Computed values

CaIn2O4 (space group Fd-3m)
functional: HSE06
computed electronic band gap: 3.56 eV
measured: CaIn2O4 (orthorhombic, Pnma): band gap 3.88 eV (powder, diffuse reflectance)

Li₈HgCd₃Cl₁₆ (space group Pmmm, orthorhombic)
functional: HSE06
computed electronic band gap: 4.35 eV

Zr₆CCl₁₂ (space group R3̄, rhombohedral)
functional: HSE06
computed electronic band gap: 0.99 eV

BaGeCl₄ (space group P2₁, monoclinic)
functional: HSE06
computed electronic band gap: 4.61 eV

Er₄VHO₃(C₂O₄)₂(HPO₃)₃·8H₂O (space group P1, triclinic)
functional: HSE06
remark: 4f levels left out
computed electronic band gap: 4.95 eV

Li5SiN3 (space group C2/m)
functional: HSE06
computed electronic band gap: 3.61 eV

Ba6TeO6(O2)3 (space group R-3)
functional: HSE06
computed electronic band gap: 3.94 eV

ScRhV₂O₈ (space group C2/m, monoclinic)
functional: HSE06
computed electronic band gap: 3.19 eV

half-Heusler TiNiSn (space group F4̄3m, cubic)
functional: HSE06
computed electronic band gap: 0.60 eV

LiZnVS₄ (space group I4̄, tetragonal)
functional: r2SCAN+rVV10
computed electronic band gap: 0.94 eV

spinel CdRh₂O₄
functional: HSE06
computed electronic band gap: 2.75 eV

K₂CuRhCl₆ (space group C2/m, monoclinic)
functional: rev-vdW-DF2
computed electronic band gap: 0.41 eV

Mo₄TcP₅ (space group Amm2, orthorhombic)
functional: r²SCAN
computed electronic band gap: 0.00 eV

TmCu₂Si₂ (space group I4/mmm, tetragonal)
functional: r²SCAN
remark: 4f levels left out
computed electronic band gap: 0.00 eV

Tl₂Zn₂O₃ (space group R32, rhombohedral)
functional: HSE06
computed electronic band gap: 2.39 eV

Li₃BiHS₄ (space group P6̄m2, hexagonal)
functional: r2SCAN+rVV10
computed electronic band gap: 1.41 eV

B₄O₅S (space group P2₁/m, monoclinic)
functional: r2SCAN+rVV10
computed electronic band gap: 4.69 eV

B1 LiH
functional: HSE06
computed electronic band gap: 3.97 eV

alpha-GeSe
functional: HSE06
computed electronic band gap: 0.85 eV
measured: band gap 1.14 eV (orthorhombic, single crystal)

Zn₃Be₂Te₅ (space group C2, monoclinic)
functional: HSE06
computed electronic band gap: 2.79 eV
measured: Zn3Be2Te5 (alloy, F-43m): smallest direct gap 2.97 eV (film, doped, 295 K, optical absorption edge)

Na₅(N₃)Cl₄ (space group C2/m, monoclinic)
functional: DD-RSH-CAM
computed electronic band gap: 7.99 eV

defect chalcopyrite ZnAl₂Te₄
functional: GGA-PBEsol
computed electronic band gap: 1.56 eV

HoOF (space group P-43m)
functional: HSE06
remark: 4f levels left out
computed electronic band gap: 6.86 eV

PrOS (space group Cmce)
functional: HSE06
remark: 4f levels left out
computed electronic band gap: 2.40 eV